Calculated properties

| Crystal | Space group | System | Functional | Remark | Result | lab value |
|---|---|---|---|---|---|---|
| rhombohedral In2O3 | - | +3.6% biaxial strain in the (0001) plane, other dimensions held | PBE | - | lowest optical phonon at the zone centre (negative if imaginary) 104.6 cm⁻¹ | - |
| tetragonal Li2MnCoP2 (lithium manganese cobalt phosphide) | P-4m2, #115 | +0.5% biaxial strain in the (001) plane | PBE | - | lowest optical phonon at the zone centre (negative if imaginary) 229.6 cm⁻¹ | - |
| GaAlB2N4 | Cm | +3% uniaxial strain along [001] | PBEsol | - | lowest optical phonon at the zone centre (negative if imaginary) 187.0 cm⁻¹; mean electronic relative permittivity 5.237; long-wavelength refractive index (mean over directions) 2.288 | - |
| L12 AlFe3 | - | - | r2SCAN | - | lowest optical phonon at the zone centre (negative if imaginary) 244.8 cm⁻¹ | - |
| monoclinic AuAg2Cu2In7 intermetallic | P2, #3 | - | PET-OMAD-S (machine-learned potential) | - | lowest optical phonon at the zone centre (negative if imaginary) 22.55 cm⁻¹ | - |
| cubic Pd2Si (palladium silicide) | Fm-3m, #225 | +0.5% biaxial strain in the (001) plane | PBEsol | - | lowest optical phonon at the zone centre (negative if imaginary) 189.9 cm⁻¹ | - |
| monoclinic Nb3TiO8 (niobium titanium oxide) | P2/m, #10 | - | MACE-MPA-0 (machine-learned potential) | - | lowest optical phonon at the zone centre (negative if imaginary) 52.96 cm⁻¹ | - |
| cubic LaOF | F-43m, #216 | - | PBEsol | - | lowest optical phonon at the zone centre (negative if imaginary) 236.4 cm⁻¹; mean electronic relative permittivity 3.818; long-wavelength refractive index (mean over directions) 1.954; birefringence (extraordinary less ordinary index) 0.000 | - |
| matlockite-type SrFCl | P4/nmm | - | PBEsol | - | lowest optical phonon at the zone centre (negative if imaginary) 104.6 cm⁻¹; mean electronic relative permittivity 2.991; long-wavelength refractive index (mean over directions) 1.730; birefringence (extraordinary less ordinary index) -0.019 | electronic permittivity = 2.71 (in the basal plane), refractive index = 1.627 (at 589 nm, least principal value) |
| tetragonal NaMgAs (sodium magnesium arsenide) | P4/nmm, #129 | -0.5% uniaxial strain along [100] | r2SCAN | - | lowest optical phonon at the zone centre (negative if imaginary) 81.89 cm⁻¹; mean electronic relative permittivity 6.656; long-wavelength refractive index (mean over directions) 2.580 | - |
| rhombohedral ZnCdGaAl3O8 | R3m, #160 | +0.75% biaxial strain in the (0001) plane | PBEsol | - | lowest optical phonon at the zone centre (negative if imaginary) 146.8 cm⁻¹ | - |
| monoclinic Ni3Sn2Bi2 intermetallic | Cm, #8 | - | PET-OMat-S (machine-learned potential) | - | lowest optical phonon at the zone centre (negative if imaginary) 69.72 cm⁻¹ | - |
| β-Si3N4 | P63/m, #176 | -3% uniaxial strain along [1-100], other dimensions held | GFN1-xTB (tight binding) | - | lowest optical phonon at the zone centre (negative if imaginary) 132.3 cm⁻¹ | - |
| hexagonal TiMoS4 (titanium molybdenum sulfide) | P-6m2, #187 | - | GFN1-xTB (tight binding) | doubtful: it relaxed to a cell whose proportions differ from the given one's by over 8% | lowest optical phonon at the zone centre (negative if imaginary) 18.47 cm⁻¹ | - |
| CoPt2NiAl4 | Pm | - | SevenNet-l3i5 (machine-learned potential) | - | lowest optical phonon at the zone centre (negative if imaginary) 83.77 cm⁻¹ | - |
| monoclinic AgIn intermetallic | C2/m, #12 | +1.5% biaxial strain in the (001) plane | r2SCAN | - | lowest optical phonon at the zone centre (negative if imaginary) 56.17 cm⁻¹ | - |
| zinc-blende TaC | - | +4.5% shear strain between [001] and [110] | PBEsol | - | lowest optical phonon at the zone centre (negative if imaginary) 633.1 cm⁻¹ | - |
| tetragonal In4PAs3 | I-42m, #121 | - | PBE+D3(BJ) | - | lowest optical phonon at the zone centre (negative if imaginary) 48.72 cm⁻¹ | - |
| 15R-SiC | R3m | - | r2SCAN | - | lowest optical phonon at the zone centre (negative if imaginary) 170.5 cm⁻¹; mean electronic relative permittivity 6.612; long-wavelength refractive index (mean over directions) 2.571; birefringence (extraordinary less ordinary index) 0.043 | electronic permittivity = 6.52 (15R, in the basal plane, 300 K), refractive index = 2.65 (15R, in the basal plane); SiC (15-layer polytype, R3m): size of the birefringence = 0.0474 (doped, at 584 nm, interference fringes in a prism) |
| rhombohedral SrAg4AsSb | R3m, #160 | - | PET-OMAD-S (machine-learned potential) | - | lowest optical phonon at the zone centre (negative if imaginary) 50.26 cm⁻¹ | - |
| trigonal NaLiS2 (sodium lithium sulfide) | P3m1, #156 | - | PET-OMat-S (machine-learned potential) | - | lowest optical phonon at the zone centre (negative if imaginary) -49.62 cm⁻¹ | - |
| delafossite CuInO2 | - | +2.25% biaxial strain in the (0001) plane | PBE | - | lowest optical phonon at the zone centre (negative if imaginary) 121.1 cm⁻¹ | - |
| rhombohedral CdZnTe2 (cadmium zinc telluride) | R3m, #160 | at 2 GPa | PET-OMat-S (machine-learned potential) | - | lowest optical phonon at the zone centre (negative if imaginary) 28.40 cm⁻¹ | - |
| trigonal KAlMo2O8 (potassium aluminum molybdenum oxide) | P-3m1, #164 | at 6 GPa | PBEsol | - | lowest optical phonon at the zone centre (negative if imaginary) -79.25 cm⁻¹; mean electronic relative permittivity 3.364; long-wavelength refractive index (mean over directions) 1.834; birefringence (extraordinary less ordinary index) -0.046 | - |